Calculated properties

Within hybrid DFT (HSE06), a neutral carbon-site vacancy (VC) (site 2 of 2) in K3ReC4N4O2 in No. 2 (28 atoms per supercell) is found to have a theoretical widest gap near the Fermi level of 3.838 eV and a theoretical gap between filled and empty levels of 3.838 eV.

An antimony-on-silicon substitution (SbSi) (next to 6 Ni and 2 Si) in PtNi3Si4 in No. 11 (1/16 substitution) was studied in r²SCAN+SOC (remark: doubtful: it includes the strain energy of another functional's geometry), where its substitution energy equals 1.4 eV.

An indium-on-platinum substitution (InPt) in SnPtS3Se in No. 8 (1/6 substitution) was studied in r²SCAN+rVV10, where its theoretical widest gap near the Fermi level equals 0.852 eV and its theoretical gap between filled and empty levels equals 0.000 eV.

LaY5As6 in No. 12 was studied in hybrid DFT (HSE06), where its theoretical band gap equals 0.0 eV.

Within DFT-PBEsol, an indium-on-gallium substitution (InGa) (site 2 of 6) in Ga6As5Sb in No. 6 (1/24 substitution) is found to have a substitution energy of 0.3 eV.

A silicon-on-oxygen substitution (SiO) in scheelite-type calcium molybdate in No. 88 (1/16 substitution) was studied in DFT (r2SCAN), where its substitution energy equals 7.2 eV.

a TiVN(100) slab in No. 14 (film thickness 10.0 Å) was studied in DFT (r2SCAN), where its density of states within about 0.2 eV of the Fermi level equals 0.691 states/eV per atom.

Within DFT-PBEsol, a mercury-on-aluminum substitution (HgAl) (site 6 of 6) in Al8P7As in No. 38 (1/16 substitution) is found to have a substitution energy of 2.2 eV.

A sheet of CdSn2O2Br2 in C2/m (3 layers) was studied in DFT (LDA), where its ionization potential equals 6.0 eV.

B5P2AsSb2 in No. 44 was studied in DFT-PBEsol, where its theoretical widest gap near the Fermi level equals 0.418 eV and its theoretical gap between filled and empty levels equals 0.418 eV.

Cu2Sb-type MnAlGe in P4/nmm was studied in LDA+SOC, where its density of states within about 0.4 eV of the Fermi level equals 0.597 states/eV per atom and its largest spin moment on one atom equals 2.002 μB. When it is measured, the ordered moment is 1.4 μB (powder, for Mn, neutron diffraction).

InGa7As3Sb5 in No. 6 was studied in PBE0 (remark: doubtful), where its theoretical widest gap near the Fermi level equals 0.703 eV and its theoretical gap between filled and empty levels equals 0.703 eV.